First-principles data

## Ba<sub>3</sub>O<sub>2</sub>Se (I4/mmm, no. 139)
PBEsol results
theoretical lowest direct band-gap energy E<sub>dir</sub>: 1.675 eV

## SnSi5Ge6 (C2), +2% uniaxial strain along [010]
PBEsol results
theoretical lowest direct band-gap energy E<sub>dir</sub>: 0.386 eV

## SrSc<sub>2</sub>TiO<sub>6</sub> (Imm2, no. 44)
HSE06 results
theoretical lowest direct band-gap energy E<sub>dir</sub>: 4.638 eV

## cubic perovskite caesium tin iodide, uniaxial strain ε = -1.2% along [111]
HSE06@PBE results
theoretical lowest direct band-gap energy E<sub>dir</sub>: 0.792 eV

## ordered W<sub>0.75</sub>Mo<sub>0.25</sub>O<sub>3</sub> (Cm, no. 8), uniaxial [100] strain of +2.4%, laterally clamped
PBEsol results
theoretical lowest direct band-gap energy E<sub>dir</sub>: 1.279 eV

## ordered Ge<sub>0.125</sub>Si<sub>0.875</sub> (P-4m2, no. 115), -3% (001) biaxial strain, out-of-plane dimension fixed
PBE results
theoretical lowest direct band-gap energy E<sub>dir</sub>: 0.671 eV

## ordered AlIn<sub>0.5</sub>Ga<sub>0.5</sub>O<sub>3</sub> (P-6m2, no. 187), at the lattice parameters of Sc<sub>2</sub>InGaO<sub>6</sub>
SCAN results
theoretical lowest direct band-gap energy E<sub>dir</sub>: 2.081 eV

## Ga2Al2P3As (Pm), +3.6% biaxial strain in the (100) plane
PBEsol results
theoretical lowest direct band-gap energy E<sub>dir</sub>: 0.782 eV

## InGa2Al2P5 (Imm2)
LDA results
theoretical lowest direct band-gap energy E<sub>dir</sub>: 1.344 eV

## spinel cadmium gallium oxide, uniaxial strain ε = -2% along [110]
HSE06@PBE results
theoretical lowest direct band-gap energy E<sub>dir</sub>: 3.049 eV
lab value: unstrained CdGa2O4 (Fd-3m): band gap = 3.5 eV (powder, diffuse reflectance)

## ordered W<sub>0.75</sub>Mo<sub>0.25</sub>Se<sub>2</sub> (Pmm2, no. 25), uniaxial strain ε = +3% along [010]
GFN1-xTB (tight binding) results
theoretical lowest direct band-gap energy E<sub>dir</sub>: 1.476 eV

## ZrRuN<sub>2</sub> (R-3m, no. 166)
HSE06@PBE results
theoretical lowest direct band-gap energy E<sub>dir</sub>: 1.918 eV

## Na<sub>3</sub>BN<sub>2</sub> (P2<sub>1</sub>/c, no. 14), (100) biaxial strain, ε = -0.8%
r2SCAN results
theoretical lowest direct band-gap energy E<sub>dir</sub>: 2.420 eV

## ordered Sn<sub>0.125</sub>Si<sub>0.875</sub> (P3m1, no. 156), +2% (0001) biaxial strain, out-of-plane dimension fixed
GFN1-xTB (tight binding) results
theoretical lowest direct band-gap energy E<sub>dir</sub>: 0.454 eV

## ordered WSe<sub>0.5</sub>Te<sub>1.5</sub> (P3m1, no. 156), (0001) biaxial strain, ε = +3.6%
LDA results
theoretical lowest direct band-gap energy E<sub>dir</sub>: 0.642 eV

## β-Ga2O3 (C2/m), -1.2% biaxial strain in the (001) plane
PBEsol results
theoretical lowest direct band-gap energy E<sub>dir</sub>: 2.405 eV
lab value: unstrained Ga2O3 (β, monoclinic, C2/m): smallest direct gap = 4.76 eV

## disilicon dinitride oxide (Si<sub>2</sub>N<sub>2</sub>O) (Cmc2<sub>1</sub>, no. 36), uniaxial strain ε = -1% along [100]
PBE results
theoretical lowest direct band-gap energy E<sub>dir</sub>: 5.402 eV

## ordered Hf<sub>0.5</sub>Zr<sub>0.5</sub>O<sub>2</sub> (P-4m2, no. 115), uniaxial strain ε = +0.8% along [001]
HSE06@PBE results
theoretical lowest direct band-gap energy E<sub>dir</sub>: 6.364 eV

## cubic rubidium tribromoplumbate, pressure: 4 GPa
SCAN results
theoretical lowest direct band-gap energy E<sub>dir</sub>: 1.261 eV

## ordered In<sub>0.25</sub>Ga<sub>0.25</sub>Al<sub>0.5</sub>N (P-42m, no. 111), (100) biaxial strain, ε = +1.5%
HSE06@PBE results
theoretical lowest direct band-gap energy E<sub>dir</sub>: 3.091 eV

## tetragonal perovskite barium metatitanate, at the lattice parameters of PbTiO<sub>3</sub>
GW (G0W0@PBE) results
theoretical lowest direct band-gap energy E<sub>dir</sub>: 4.171 eV
lab value: unstrained BaTiO3 (P4mm): smallest direct gap = 3.05 eV (298 K, optical absorption)

## ordered ZnSn<sub>0.25</sub>Ge<sub>0.25</sub>Si<sub>0.5</sub>N<sub>2</sub> (P1, no. 1)
PBE results
theoretical lowest direct band-gap energy E<sub>dir</sub>: 1.780 eV

## Cd<sub>2</sub>HgTe<sub>3</sub> (C222, no. 21), (001) biaxial strain, ε = +2%
r²SCAN+rVV10 results
theoretical lowest direct band-gap energy E<sub>dir</sub>: 0.301 eV

## YInAl<sub>2</sub>O<sub>6</sub> (Cm, no. 8)
PBEsol results
theoretical lowest direct band-gap energy E<sub>dir</sub>: 3.110 eV